Cs₃OCl (P6₃/mmc) by SevenNet-l3i5 (machine-learned potential) → formation energy from the elements -1.37 eV per atom
MgSc3 (Imm2) by MACE-MPA-0 (machine-learned potential) → formation energy from the elements 0.03 eV per atom
Au₃K₂ (Immm) by GGA-PBEsol → formation energy from the elements -0.25 eV per atom
Hg₃S₂Se (Cm) by r2SCAN+SOC (remark: doubtful: it includes the strain energy of another functional's geometry) → formation energy from the elements -0.26 eV per atom
nickel trialuminide (NiAl₃) (C2/m) by PET-OMat-S (machine-learned potential) → formation energy from the elements -0.24 eV per atom; vs measured: NiAl3 (ε, Pnma): formation enthalpy -152 kJ/mol, or -0.394 eV/atom (298 K)
ZrSiC₂ (R3m) by DFT-LDA (remark: doubtful: it includes the strain energy of another functional's geometry) → formation energy from the elements 0.05 eV per atom
PtSrAs (P6₃/mmc) by DFT-LDA (remark: doubtful: it includes the strain energy of another functional's geometry) → formation energy from the elements -1.01 eV per atom
CoPdGeSi (P21) by GGA-PBEsol → formation energy from the elements -0.36 eV per atom
beta-silicon nitride (P6₃/m) by r2SCAN+D4 (remark: doubtful: it includes the strain energy of another functional's geometry) → formation energy from the elements -1.38 eV per atom; vs measured: formation enthalpy -828 kJ/mol (powder, 298.15 K, fluorine combustion calorimetry)
rhombohedral tungsten disulphide, 2D form, 1 ML by PBE+D3(BJ) → formation energy from the elements -0.87 eV per atom
NbW₂TiO₈ (Pmmm) by GGA-PBEsol → formation energy from the elements -2.37 eV per atom
NaCdGa2 (Fm-3m) by r2SCAN+D4 → formation energy from the elements 0.03 eV per atom
Hf₂CdCuO₆ (R3) by revPBE (remark: doubtful: it includes the strain energy of another functional's geometry) → formation energy from the elements -2.13 eV per atom
Al₄NiCoRu₂ (Cmmm) by DFT-LDA (remark: doubtful: it includes the strain energy of another functional's geometry) → formation energy from the elements -0.66 eV per atom
AlIn₄P₂As₃ (R3m) by GGA-PBE → formation energy from the elements -0.27 eV per atom
SnSSe (P3m1), 2D form, 1 ML by PET-OMat-S (machine-learned potential) (remark: doubtful: it includes the strain energy of another functional's geometry) → formation energy from the elements -0.35 eV per atom
Pt₄Se₅S₃, 2D form by SevenNet-l3i5 (machine-learned potential) → formation energy from the elements -0.38 eV per atom
MoTaNb₂S₄Se₄, 2D form by GGA-PBE → formation energy from the elements -0.90 eV per atom
LaPd2As2 (I4/mmm) by r2SCAN meta-GGA (remark: doubtful: it includes the strain energy of another functional's geometry) → formation energy from the elements -0.99 eV per atom
PbBrI (P3m1) by SCAN (remark: doubtful: it includes the strain energy of another functional's geometry) → formation energy from the elements -0.97 eV per atom
GaIn₃AlP₅ (Pm) by GGA-PBE → formation energy from the elements -0.33 eV per atom
TiZrSe₂S₂ (Cmmm) by GGA-PBE (remark: doubtful: it includes the strain energy of another functional's geometry) → formation energy from the elements -1.16 eV per atom
Hf3Zr2N5 (C2/m) by GGA-PBE → formation energy from the elements -1.75 eV per atom
corundum-type titanium sesquioxide by r2SCAN meta-GGA (remark: doubtful: it includes the strain energy of another functional's geometry) → formation energy from the elements -3.17 eV per atom; vs measured: formation enthalpy -1519 kJ/mol (298 K)
InAu₄Y (F-43m) by DFT-LDA → formation energy from the elements -0.48 eV per atom
B1 potassium iodide by SevenNet-0 (machine-learned potential) → formation energy from the elements -1.62 eV per atom; vs measured: formation enthalpy -327.9 kJ/mol, or -1.699 eV/atom (298 K)
HfZrTi2O8 (C222) by GGA-PBE → formation energy from the elements -3.22 eV per atom
CsCl-type ruthenium aluminide by PET-OMat-S (machine-learned potential) → formation energy from the elements -0.63 eV per atom; vs measured: formation enthalpy -120 kJ/mol
SiGe3C2O4 (C2) by PBE+D3(BJ) → formation energy from the elements -0.93 eV per atom
C49 titanium disilicide by optB88-vdW (remark: doubtful: it includes the strain energy of another functional's geometry) → formation energy from the elements -0.42 eV per atom; vs measured: TiSi2 (Fddd): formation enthalpy -42.9 kcal/mol (298 K)
LaOBiTe₂ (P4/nmm) by MACE-MPA-0 (machine-learned potential) → formation energy from the elements -1.64 eV per atom
Sr2PdPt3 (R-3m) by GGA-PBEsol → formation energy from the elements -0.77 eV per atom